With DFT-PBE, we obtain for Na$_{3}$Cu$_{5}$O$_{4}$ (Cm) a volume of 14.4 Å³ per atom.
Calculations on TaNbCN (R3m) with DFT-PBE yield a volume of 11.1 Å³ per atom.
In the lab, unstrained Li8PbO6 (R-3) shows a volume of 9.24 Å³/atom (diffraction). Calculations on octalithium plumbate (R$\bar{3}$) (-1.6% uniaxial strain along [0001]) with DFT-PBEsol yield a volume of 9.1 Å³ per atom.
Calculations on Ga$_{2}$AlP$_{2}$As (P3m1) (-2.4% biaxial strain in the (0001) plane) with GFN1-xTB (tight binding) yield a volume of 21.6 Å³ per atom.
Experimentally, unstrained NiFe (P4/mmm) has a volume of 11.49 Å³/atom (diffraction). With PET-OMat-S (machine-learned potential), we obtain for NiFe (Pmmn) (+1% biaxial strain in the (001) plane) a volume of 11.4 Å³ per atom.
With PET-OMat-S (machine-learned potential), we obtain for ScCoH$_{2}$ (Pmmm) a volume of 9.4 Å³ per atom.
Calculations on AlGaO3 (Cm) with PBE+D3(BJ) yield a volume of 10.2 Å³ per atom.
Experimentally, HgS (F-43m) has a volume of 25.05 Å³/atom (diffraction). With SevenNet-l3i5+D3(BJ) (machine-learned potential), we obtain for mercury sulfide (P6$_{3}$mc) a volume of 26.1 Å³ per atom.
Calculations on Ga$_{2}$NP (Cm) (+1.5% uniaxial strain along [001]) with DFT-PBEsol yield a volume of 15.5 Å³ per atom.
With PW91, we obtain for Co6TaGeSi (P-6) a volume of 12.0 Å³ per atom.
Measurements on LiVS2 (P-3m1) find a volume of 15.19 Å³/atom (diffraction). With DFT-PBEsol, we obtain for lithium vanadium disulfide (C2/m) a volume of 14.5 Å³ per atom.
Calculations on ordered Si$_{0.5}$Sn$_{0.5}$ (I$\bar{4}$m2) (at 2 GPa) with GFN1-xTB (tight binding) yield a volume of 18.6 Å³ per atom.